We ran DFT-PBEsol on AlLu₂Mg in Fm3̄m and found that its cell volume per atom is 22.4 Å³/atom.
When LaLuAl2O6 in P-3m1 is calculated with SevenNet-0 (machine-learned potential), the cell volume per atom is 12.5 Å³/atom.
We ran DFT-PBEsol on B2 RuSc (-1.5% biaxial strain parallel to (001)) and found that its cell volume per atom is 15.6 Å³/atom. Experiment gives unstrained RuSc (Pm-3m) a volume of 16.43 Å³/atom (diffraction).
When Ba₄ScSbTa₂O₁₂ in P4/mmm is calculated with DFT-PBEsol, the cell volume per atom is 14.3 Å³/atom.